Calculated properties

According to revPBE, La2ScCoO6 [P4/mmm] (at 3 GPa) has an electronic density of states near the Fermi level (within about 0.2 eV) of 0.376 states/eV per atom, a DOS spin polarization near EF of -82.02 % and a largest on-site spin moment of 1.119 Bohr magnetons.
At the DFT (PBEsol) level, Ni [Fm-3m] shows an electronic density of states near the Fermi level (within about 0.2 eV) of 1.659 states/eV per atom, a mean Fermi speed of 2.849 10⁵ m/s, a DOS spin polarization near EF of -79.51 % and a largest on-site spin moment of 0.604 Bohr magnetons. Experimentally, it has an ordered moment of 0.6 μB (for Ni, reduced to saturation at 0 K).
According to DFT (r2SCAN), orthorhombic MnFePtNi5 [Pmm2] has an electronic density of states near the Fermi level (within about 0.2 eV) of 0.458 states/eV per atom, a DOS spin polarization near EF of -37.11 % and a largest on-site spin moment of 3.692 Bohr magnetons.
At the DFT (r2SCAN) level, MoSi2-type Hf2Cu [I4/mmm] (under biaxial strain of -0.8% in the (001) plane) shows an electronic density of states near the Fermi level (within about 0.2 eV) of 0.457 states/eV per atom, a mean Fermi speed of 4.079 10⁵ m/s, a strain energy of 1.432 meV atom⁻¹ and an average in-plane stress (σxx + σyy)/2 (tensile > 0) of -1.451 GPa.
According to DFT (PBEsol), tetragonal Ta2Nb2CN3 [I4/mmm] (under biaxial strain of +3% in the (001) plane) has an electronic density of states near the Fermi level (within about 0.2 eV) of 0.473 states/eV per atom, a strain energy of 43.94 meV atom⁻¹ and an average in-plane stress (σxx + σyy)/2 (tensile > 0) of 20.68 GPa.
At the DFT (PBE) level, orthorhombic PtPdSi2 [Pmc2_1] (under biaxial strain of +1.2% in the (010) plane) shows an electronic density of states near the Fermi level (within about 0.2 eV) of 0.253 states/eV per atom, a strain energy of 3.114 meV atom⁻¹ and an average in-plane stress (σxx + σyy)/2 (tensile > 0) of 2.622 GPa.
At the SCAN level, tetragonal GaAl2 [I4/mmm] (+1.6% strain along [100], no Poisson relaxation) (remark: doubtful: the k-mesh, or the interpolation on it, may be too coarse) shows an electronic density of states near the Fermi level (within about 0.2 eV) of 0.343 states/eV per atom and a mean Fermi speed of 13.66 10⁵ m/s.
According to TPSS, orthorhombic PdNiSn8 [C222] has an electronic density of states near the Fermi level (within about 0.2 eV) of 0.341 states/eV per atom.